First-principles data

Within DFT (PBE), the Nb_Hf defect in ordered Hf₀.₅Ti₀.₅O₂ (I-4m2) (1 of 5 replaced) (remark: doubtful: it includes the strain energy of another functional's geometry) is found to have a substitution energy E_sub of 2.75 eV.

ordered ZnSi₀.₅Ge₀.₅N₂ (Pc) was studied in PET-OMat-S (machine-learned potential), where its formation energy equals -0.54 eV atom⁻¹.

Within vdW-DF-C09, the (111) surface of IrSi2 (Fm-3m) (6.6 Å film) (remark: doubtful: it includes the strain energy of another functional's geometry) is found to have an E_surf of 1.41 J/m^2.

The Bi_Te defect in ordered Mg₀.₅Cd₀.₅Te (P-4m2) (1 of 16 replaced) was studied in rSCAN (remark: doubtful: it includes the strain energy of another functional's geometry), where its substitution energy E_sub equals 2.62 eV.

An atomically thin sheet of SnPtSSe₃ (Pm) (number of layers: 1) was studied in PBE+D3(BJ), where its me* equals 0.48 m0.

Within DFT (PBE), the hexagonal tantalum disilicide (0001) surface (d_slab = 6.6 Å) is found to have a work function Φ of 4.18 eV. Measurements on TaSi2 (P6222) find a work function of 4.71 eV (298 K).

CdSb (Pbca) was studied in SevenNet-l3i5 (machine-learned potential), where its volume equals 30.4 Å^3/atom. In experiments on it, the volume is 28.46 Å³/atom (diffraction).

Within rev-vdW-DF2, SnHfO₃ (R-3) is found to have a volume of 17.2 Å^3/atom.

Within r2SCAN+rVV10, a neutral Sn-on-Ge antisite in SnGeO2 (P4/nmm) (32-atom cell, from the pure elements) is found to have an E_f of -0.56 eV.

A (11-20) film of Ga3Al2Sb5 (about 9 Å thick ({110} on the underlying cubic axes)) was studied in HSE06@PBE, where its calculated minimum direct band gap equals 1.526 eV.

The (110) surface of Na2ZnGeO4 (C2221) (10.9 Å film) was studied in HSE06@PBE, where its ionisation energy equals 6.84 eV.

The Zn_Al defect (site 2 of 4) in GaAl₂P₃ (P1) (1 of 8 replaced) was studied in DFT (PBE), where its substitution energy E_sub equals 1.47 eV.

Within WC, Tl₃AsSeS₂ (Cm) is found to have a formation energy of -0.27 eV atom⁻¹.

the wurtzite cadmium sulfide (10-10) surface (d_slab = 14.3 Å) was studied in HSE06 hybrid DFT, where its calculated energy band gap equals 2.41 eV. When bulk CdS (P63mc) is measured, the band gap is 2.58 eV (at 1.3 K).

beta-Y2Si2O7 (C2/m) was studied in HSE06@PBE, where its calculated energy band gap equals 6.57 eV.

Within HSE06@PBE, ordered Cd₀.₄Zn₀.₆S₀.₈Se₀.₂ (Cm) is found to have a calculated max. energy gap near EF of 2.159 eV and a calculated energy separation between the highest filled and lowest empty states of 2.159 eV.

An atomically thin sheet of ordered MoS₁.₅Se₀.₅ (Pm) (2L) was studied in r2SCAN meta-GGA, where its mh* (harmonic average over directions) equals 1.135 m0.

Within HSE06@PBE, an atomically thin sheet of ZrSSe (P3m1) (3L) is found to have a calculated energy band gap of 1.31 eV. When bulk ZrSSe (alloy, P-3m1) is measured, the band gap is 1.32 eV (optical absorption).

Within DFT-LDA, the w-boron nitride (11-20) surface (P6₃mc) (d_slab = 11.5 Å) (remark: doubtful: it includes the strain energy of another functional's geometry) is found to have an E_surf of 2.73 J/m^2.

Within PET-OMAD-S (machine-learned potential), the O3-sodium cobalt oxide (11-20) surface (R-3m) (d_slab = 5.9 Å) is found to have an E_surf of 1.75 J/m^2.

Within RPBE, the (10-10) surface of GaAl (R-3m) (6.7 Å film) (remark: doubtful) is found to have a N(E) within ~0.2 eV of EF of 0.340 states/eV per atom.

The Hf_Zr defect in ordered Zr₀.₅Ti₀.₅Si (Pmn2₁) (with 25% hafnium) was studied in DFT (PBE), where its unit-cell parameter a equals 3.726 Å, its lattice parameter b equals 6.754 Å, its cell length c equals 5.174 Å, its ⟨dNN⟩ (dopant site, 7-fold coordination) equals 2.767 Å and its relative change in volume per atom equals -0.487 %.

Within DFT (PBEsol), the (11-20) surface of Sn2GeSi (R3m) (8.5 Å film, hydrogen-capped) is found to have a calculated energy band gap of 0.71 eV.

Within TPSS, a neutral N vacancy (site 4 of 4) in Ge3Si3N8 (C2) (28-atom cell) (remark: doubtful) is found to have a total magnetic moment per cell of 1 μ_B.

Within DFT (PBE), the (001) surface of Ta2NbGe6 (C222) (20.5 Å film) is found to have an E_surf of 1.72 J/m^2.

The neutral Cuᵢ defect in ordered InAs₀.₅Sb₀.₅ (P3m1) (36-atom cell, μi = μi(pure element)) was studied in DFT-LDA (remark: doubtful: it includes the strain energy of another functional's geometry), where its E_f equals 1.11 eV.

Within PW91, rubidium hexafluorozirconate (P-3m1) is found to have a formation energy of -3.71 eV atom⁻¹.

Within r2SCAN meta-GGA, calcium chloride (Fm-3m) is found to have a volume of 25.1 Å^3/atom. Measurements on CaCl2 (Pnnm) find a volume of 28.09 Å³/atom (diffraction).

MnFe₂Ni₃ (Pmmm) was studied in MACE-MPA-0 (machine-learned potential) (remark: without LO-TO splitting), where its top zone-centre optical mode equals 254 1/cm.

Within PBE+D3(BJ), the (11-20) surface of HgZnTe2 (R3m) (6.7 Å film) is found to have a calculated minimum direct band gap of 1.124 eV.

Within DFT (PBEsol), a neutral Si vacancy (site 1 of 2) in TaTi3Si4 (Pmmm) (32-atom cell) is found to have a mean outward displacement of first-shell atoms from the defect site of -0.030 Å and a maximum atomic displacement in the host lattice of 0.087 Å.

Within optB88-vdW, HfNF (Pmn2₁) is found to have a me* of 1.07 m0.